Formula, Symmetry, System, experiment, Theory, Remark, Result
Ti2RuZn, "P4/mmm, #123", -2% uniaxial deformation along [001], -, DFT-HSE06, -, "mean density of states in a window of roughly ±0.2 eV centred on EF 0.247 states/eV per atom; Fermi-surface average of vF 3.536 10⁵ m/s; energy difference ΔE with respect to the unstrained lattice 2.864 meV atom⁻¹; σ (uniaxial, tension positive) -3.102 GPa"
Cd4TeSe3, "P-43m, #215", -, -, PET-OMAD-S (machine-learned potential), -, V/N 30 Å^3/atom
AlPt, P4/mmm, -, -, HISS, -, mean density of states in a window of roughly ±0.2 eV centred on EF 0.269 states/eV per atom
GaTiO, "P4/nmm, #129", -, -, MACE-MPA-0 (machine-learned potential), -, E_form -1.2 eV atom⁻¹
Mg5S2SeTe2, "R3m, #160", -, -, rMS-RPBEl, -, calculated min. direct gap 2.192 eV
Zr2MoRh, "P4/mmm, #123", lattice fixed to that of Zr2MoAg, -, DFT-PBEsol, -, "phonon contribution to the basal-plane electrical resistivity at 300 K 32.33 micro-ohm cm; ρc (phonon-limited, 300 K) 34.21 micro-ohm cm; dimensionless electron–phonon coupling λel-ph 0.592; electron MFP at 300 K 4.330 nm"
A15 Cr3Pt, -, P = 6 GPa, Cr3Pt (Pm-3n) at ambient pressure: volume 13.03 Å³/atom (diffraction), optB86b-vdW, -, V/N 12 Å^3/atom
normal spinel zinc orthostannate, -, -, -, r²SCAN+rVV10, -, V/N 11 Å^3/atom
In4BrCl3, "Cm, #8", -, -, DFT-PBEsol, -, me* 0.22 m_0
3C-SiC, F-43m, -0.5% biaxial strain in the (111) plane, "unstrained SiC (3C (zinc blende), F-43m): highest zone-centre phonon 797.5 cm⁻¹ (292 K, FTIR reflectance)", CAM-B3LYP, without LO-TO splitting, highest-frequency Γ mode without LO–TO splitting 829 cm-1
LaPt2AgSi2, P-3m1, -, -, MACE-MPA-0 (machine-learned potential), -, GH 42.00 GPa; polycrystalline Young's modulus (Hill) 112.6 GPa; elastic stiffness coefficient c11 205.0 GPa; elastic stiffness coefficient c12 101.8 GPa; elastic stiffness coefficient c13 85.54 GPa; elastic stiffness coefficient c33 135.1 GPa
TaRh2Ru, "P4/mmm, #123", -, -, DFT-r2SCAN, -, ρ0λ within the basal plane 8.006 10⁻¹⁶ Ω m²; (ρλ)_c 6.651 10⁻¹⁶ Ω m²
Bi3InS6, "R3m, #160", +4.5% (0001) biaxial strain, -, DD-RSH-CAM+SOC, -, calculated min. direct gap 0.628 eV
HfMoS3Te, "P3m1, #156", -, -, rev-vdW-DF2, -, E_form -1.0 eV atom⁻¹
Zr4GaGeC2, "P-6m2, #187", -, -, DFT-PBEsol, without LO-TO splitting, highest-frequency Γ mode without LO–TO splitting 577 cm-1
RaGa2Br6, "R3, #146", -, -, MS1, -, me* 1.43 m_0
NbIr2Cu, "P4/mmm, #123", -, -, DFT-HSE06, -, lowest ω_opt(Γ) (< 0 if imaginary) 97.20 cm-1
Zr2CoSi2, "C2/m, #12", +0.8% uniaxial deformation along [010], -, HISS, -, V/N 16 Å^3/atom
HfTaVC2, "C2, #5", -, -, PET-MAD-S 1.6 (machine-learned potential), -, frequency of the highest optical mode at Γ in the computed cell 787.0 cm-1; energy relative to the composition-weighted average of HfV2C2 and HfTa2C2 in their Immm forms 32.69 meV atom⁻¹
MgBeSi2As4, I-4, -, -, rSCAN, -, harmonic average of the effective mass of holes over crystal directions 0.267 m_0
Al4GeO8, "C2/m, #12", -2% uniaxial deformation along [100], -, DSH, -, calculated min. direct gap 8.095 eV
HfZr3O8, "P1, #1", -, -, DFT-HSE06, doubtful: it includes the strain energy of another functional's geometry, energy relative to the composition-weighted average of HfO2 and ZrO2 in their Pca21 forms 0.357 meV atom⁻¹
Sr3Ga2O6, "I4/mmm, #139", -, -, DFT-HSE06, -, V/N 14 Å^3/atom
ZnO, F-43m, -, "a = 4.463 Å (zinc blende); ZnO (zincite, P63mc): density 5.606 g/cm³", DFT-PBEsol, -, a 4.559 Å; mass density 5.706 g/cc; mean nearest-neighbour distance 1.974 Å; smallest separation between any zinc atom and another atom 1.974 Å
IrNiSi4, "R-3m, #166", -, -, DFT-r2SCAN, -, electrical resistivity at 300 K 16 micro-ohm cm
Rb4H3I, "Pm-3m, #221", -, -, PET-OMAD-S (machine-learned potential), doubtful: the cell and its end members may not have kept one structure, energy relative to the composition-weighted average of RbI and RbH in their Fm-3m forms 103.0 meV atom⁻¹
Pb3HgSTe3, "R3m, #160", -, -, DFT-PBEsol, -, lowest ω_opt(Γ) (< 0 if imaginary) 37.72 cm-1
HgGa2PbBr4, C2/m, -, -, DFT-r2SCAN, -, mass density 5.772 g/cc; mean nearest-neighbour distance 2.992 Å; a 13.16 Å; cell length b 4.352 Å; unit cell dimension c 9.339 Å; conventional unit cell angle β 111.2 degrees
Zr3Co6Al2In, "Immm, #71", -, -, HISS, doubtful, V/N 16 Å^3/atom
InGaAlP3, "P3m1, #156", -, -, DFT-PBEsol, -, lowest ω_opt(Γ) (< 0 if imaginary) 57.15 cm-1
Rb3AlH6, "Fm-3m, #225", -, -, DFT-r2SCAN, -, E_form -0.3 eV atom⁻¹
RbNaSe, P4/nmm, -, -, DFT-PBEsol, without LO-TO splitting, highest-frequency Γ mode without LO–TO splitting 197 cm-1